Calculated properties

Q: What does GFN1-xTB (tight binding) give for SnSi$_4$C$_5$ (space group I-4, no. 82)?
A: The hole mass (harmonic mean over directions) is 0.778 m_e, the shear modulus (Hill average) is 120.3 GPa, the Young's modulus (Hill average) is 298.9 GPa, the elastic constant C11 is 326.7 GPa and the elastic constant C12 is 113.1 GPa.

Q: What does WC give for Ti$_3$AlN$_4$ (space group Pm-3m, no. 221) (fixed Sc$_3$AlN$_4$ cell)?
A: The density of states within about 0.2 eV of the Fermi level is 0.474 states/eV per atom and the largest spin moment on one atom is 0.000 μB.

Task: estimate the PBEsol result for platinum dialuminide (space group P4/mmm, no. 123).
Answer: density of states within about 0.2 eV of the Fermi level 0.426 states/eV per atom and mean Fermi velocity 8.036 10⁵ m/s

Q: What does PBE give for HfNb$_2$CN$_2$ (space group P-3m1, no. 164)?
A: The density of states within about 0.2 eV of the Fermi level is 0.362 states/eV per atom, the Drude plasma energy (mean over directions) is 6.954 eV, the Drude plasma energy (in the basal plane) is 7.224 eV, the Drude plasma energy (along c) is 6.382 eV, the resistivity times mean free path, ρλ (mean over directions) is 7.846 10⁻¹⁶ Ω m² and the resistivity times mean free path, ρλ (in the basal plane) is 7.349 10⁻¹⁶ Ω m².

Task: estimate the PBEsol result for InGaPSb (space group R3m, no. 160).
Answer: density of states within about 0.2 eV of the Fermi level 0.152 states/eV per atom and mean Fermi velocity 3.608 10⁵ m/s

Task: estimate the PBEsol result for lutetium hafnate pyrochlore (remark: doubtful).
Answer: calculated smallest direct gap 2.479 eV

Task: estimate the PET-OMat-S (machine-learned potential) result for Sn$_5$Ge$_5$Si$_2$ (space group Cm, no. 8).
Answer: shear modulus (Hill average) 30.39 GPa and Young's modulus (Hill average) 75.27 GPa

Task: estimate the PBE result for CoCu5Sn6 (space group R-3) (+3% biaxial strain in the (0001) plane).
Answer: volume 20 Å³ per atom

Task: estimate the vdW-DF-C09 result for Al$_3$B$_3$N$_4$P$_2$ (space group Cm, no. 8).
Answer: volume 12 Å³ per atom

Task: estimate the PBE result for InGaAl2N4 (space group I-42m).
Answer: density 5.049 g/cm³ and mean distance to the nearest neighbour 1.959 Å

Task: estimate the PET-OMAD-S (machine-learned potential) result for Sr$_2$ScVO$_6$ (space group P4/mmm, no. 123) (remark: without LO-TO splitting).
Answer: highest zone-center phonon frequency 788 cm⁻¹

Task: estimate the rSCAN result for TaP (space group I41md) (-2.4% uniaxial strain along [100]).
Answer: calculated band gap 0.0 eV
When unstrained TaP (I41md) is measured, the band gap is 0 eV (metallic, no gap).

Task: estimate the PBEsol result for Sr$_4$BiSb (space group Cmmm, no. 65).
Answer: formation energy -0.8 eV per atom

Q: What does PET-OMat-S+D3(BJ) (machine-learned potential) give for LiLaSb2O7 (space group I-4m2) (-1.5% biaxial strain in the (001) plane)?
A: The energy relative to the unstrained cell is 3.039 meV/atom and the mean in-plane stress, positive in tension is -2.328 GPa.

Task: estimate the PBEsol result for Hf$_4$Al$_3$ (space group P6/mmm, no. 191).
Answer: lattice constant a 5.310 Å, lattice constant c 5.352 Å, density 10.10 g/cm³ and mean distance to the nearest neighbour 2.750 Å
In the lab, it shows a = 5.334, c = 5.429 Å (powder) and a density of 9.844 g/cm³ (X-ray).

Task: estimate the PBEsol result for Sc$_{12}$MnCoTe$_4$ (space group P-62m, no. 189) (P = 4 GPa).
Answer: change in volume -4.542 %

Q: What does PBE give for SrAl$_2$NbO$_6$ (space group P-3m1, no. 164)?
A: The density is 4.558 g/cm³, the mean distance to the nearest neighbour is 1.929 Å, the lattice constant a is 3.465 Å, the lattice constant c is 11.58 Å and the mean distance from the Nb site to its 8 nearest neighbours is 2.175 Å.

Task: estimate the HSE06@PBE result for rock-salt strontium selenide (P = 4 GPa).
Answer: calculated band gap 3.0 eV
Experimentally, SrSe (NaCl type, Fm-3m) at ambient pressure has an optical gap of 3.73 eV (300 K, absorption edge).

Task: estimate the LDA result for InTaCl8 (space group P2) (remark: doubtful: it relaxed to a cell whose proportions differ from the given one's by over 8%).
Answer: hole mass (harmonic mean over directions) 1.644 m_e

Task: estimate the LDA result for PbSiP$_2$ (space group P3m1, no. 156) (P = 8 GPa).
Answer: volume 21 Å³ per atom

Q: What does PBEsol give for zinc germanium nitride (space group R-3m, no. 166) (+0.5% isotropic strain within the (10-10) plane)?
A: The lattice constant a is 2.954 Å, the lattice constant c is 15.15 Å, the density is 7.197 g/cm³, the mean distance to the nearest neighbour is 2.074 Å, the shortest distance from N to its first shell of neighbours is 2.029 Å and the longest distance from N to its first shell of neighbours is 2.227 Å.

Q: What does PBEsol give for MgZn4CdS6 (space group C2)?
A: The density is 3.961 g/cm³, the mean distance to the nearest neighbour is 2.346 Å, the lattice constant a is 12.26 Å, the lattice constant b is 5.510 Å, the lattice constant c is 7.721 Å and the β of the conventional cell is 108.3 °.

Task: estimate the GFN1-xTB (tight binding) result for silicon carbide (space group P3m1, no. 156) (-2.4% isotropic strain within the (10-10) plane).
Answer: calculated band gap 2.1 eV
As measured, unstrained SiC (4H, P63mc) has a band gap of 3.28 eV.

Task: estimate the PBEsol result for InAlSb$_2$ (space group R3m, no. 160).
Answer: hole mass (harmonic mean over directions) 0.072 m_e

Q: What does PET-OMAD-S+D3(BJ) (machine-learned potential) give for Mo2SSe3 (space group Imm2) (+1% biaxial strain in the (010) plane)?
A: The volume is 18 Å³ per atom.

Task: estimate the r2SCAN result for TaWMo$_2$P$_4$ (space group Pmm2, no. 25).
Answer: formation energy -0.7 eV per atom

Q: What does MACE-MPA-0+D3(BJ) (machine-learned potential) give for Ge$_5$SiN$_8$ (space group R-3m, no. 166)?
A: The lowest optical phonon at the zone centre (negative if imaginary) is 162.6 cm⁻¹.

Q: What does PBEsol give for Al$_2$ScN$_3$ (space group P3m1, no. 156) (+4.5% uniaxial strain parallel to [1-100])?
A: The volume is 12 Å³ per atom.

Q: What does PBEsol give for TaMoW$_2$ (space group F-43m, no. 216)?
A: The elastic constant C44 is 113.5 GPa, the Poisson's ratio (Hill average) is 0.306, the longitudinal speed of sound in a polycrystal is 5.230 km/s, the transverse speed of sound in a polycrystal is 2.767 km/s and the elastic Debye temperature is 365.4 K.

Q: What does PET-OMat-S (machine-learned potential) give for NiCo2S4 (space group Fd-3m)?
A: The volume is 15 Å³ per atom.

Q: What does WC give for PbSi$_5$N$_8$ (space group R-3m, no. 166) (remark: doubtful)?
A: The hole mass (harmonic mean over directions) is 0.984 m_e.

Q: What does PBE give for layered perovskite Sr$_2$MoO$_4$ (space group I4/mmm, no. 139)?
A: The density is 5.571 g/cm³, the mean distance to the nearest neighbour is 2.143 Å, the lattice constant a is 3.919 Å, the lattice constant c is 13.01 Å and the mean distance from the Mo site to its 6 nearest neighbours is 2.015 Å.
In the lab, it shows a = 3.918, c = 12.854 Å (powder X-ray diffraction).